Computed values

DFT (PBEsol) predicts that TiVC2 (P4/mmm) has a mean density of states in a window of roughly ±0.4 eV centred on EF of 0.403 states/eV per atom.
PBE+D3(BJ) predicts that TaMoS2Se2 (Cm) has a mean density of states in a window of roughly ±0.2 eV centred on EF of 0.492 states/eV per atom.
DFT (PBEsol) gives the (1 1 0) RhNiAl2 surface (P4/mmm) (4.2 Å film) a workfunction of 4.9 eV.
DFT-LDA gives the (1 0 0) Te surface (Cmmm) (4.5 Å film) a surface formation energy of 0.5 J/m^2.
AM05 predicts that ordered PbS0.125Se0.375Te0.5 (C2/m) has a calculated largest energy gap near the Fermi level of 0.459 eV and a calculated occupied-unoccupied gap of 0.459 eV.
DFT (PBE) predicts that B27 TiSi has a mean density of states in a window of roughly ±0.2 eV centred on EF of 0.288 states/eV per atom.
vdW-DF predicts that the (1 0 1) CoIrSi4 surface (P4/mmm) (12.8 Å film) has a mean density of states in a window of roughly ±0.2 eV centred on EF of 0.359 states/eV per atom.
revPBE gives InGaAl2O6 (Pm) (remark: doubtful: it includes the strain energy of another functional's geometry) an E_f of -2.0 eV atom⁻¹.
MACE-MPA-0 (machine-learned potential) predicts that a substitutional copper impurity at the iron site (Cu_{Fe}) (site 3 of 3) in Fe7Ru (P-6m2) (1 in 21) has a ΔE_sub of 0.1 eV.
DFT (PBEsol) predicts that In5GaN6 (P31m) has a volume per atom of 15 Å³ per atom.
r2SCAN meta-GGA predicts that a substitutional magnesium impurity at the gallium site (Mg_{Ga}) (site 1 of 3) in ordered Ga0.6Al0.4Sb (Cm) (11.1% Mg) has an a-axis lattice constant of 14.49 Å, a unit-cell edge length b of 4.375 Å, a c-axis length of 10.65 Å, an average distance from the impurity site to the 4 nearest atoms of 2.758 Å and a lattice volume change on a per-atom basis of 0.898 %.
PET-OMAD-S (machine-learned potential) predicts that the neutral indium self-interstitial (In_{i}) in ordered In1.5Ga0.5O3 (R3) (40-atom cell, from the pure elements) has a formation energy E_f of 5.1 eV.
EAM (force field) predicts that a neutral vacancy (V_{Au}) in hcp Au (P63/mmc) (36-atom cell, from the pure elements) has a formation energy E_f of 1.1 eV. When Au (fcc, Fm-3m) is measured, the vacancy formation energy is 0.94 eV (dilatometry and X-ray lattice expansion).
WC predicts that the (10-10) RhCo surface (P63/mmc) (4.5 Å film) has a magnetic moment of 1.3 μ_B/atom.
PBE+D3(BJ) predicts that a sheet of CdCl2 (R-3m) (1 layer) has an energy of cleavage of 0.2 J/m^2.
DFT-LDA predicts that the (1 0 1) tetragonal WSi2 surface (I4/mmm) (12.0 Å film) has a mean density of states in a window of roughly ±0.2 eV centred on EF of 0.440 states/eV per atom.
MS2 gives the (11-20) surface of BAlN2 (P3m1) (7.1 Å film) an IP of 5.0 eV.
MACE-MPA-0 (machine-learned potential) gives the (1 1 0) NiAg2Al5 surface (Pmm2) (7.0 Å film) a surface formation energy of 0.7 J/m^2.
DFT (PBE) gives the (1 0 0) TiVO4 surface (I-4m2) (7.5 Å film) a workfunction of 4.6 eV.
PBE+D3(BJ) predicts that a sheet of InS (R3m) (2 layers) has an IP of 6.1 eV.
PBE0@PBE gives a (11-20)-oriented surface of alpha-alane (AlH3) (4.5 Å film) an electron affinity of 2.6 eV.
DFT-LDA gives Li2GeO3 (Cmc21) a volume per atom of 10 Å³ per atom. Measurements on it find a volume of 10.66 Å³/atom (diffraction).
DFT (PBE) gives Mg4Cd2P2ICl5 (I4/mmm) an electron band mass of 0.19 m_0.
rigid-ion Morse (force field) gives Ba2SrTi3O9 (P3m1) (remark: doubtful) a compression modulus of 164 GPa.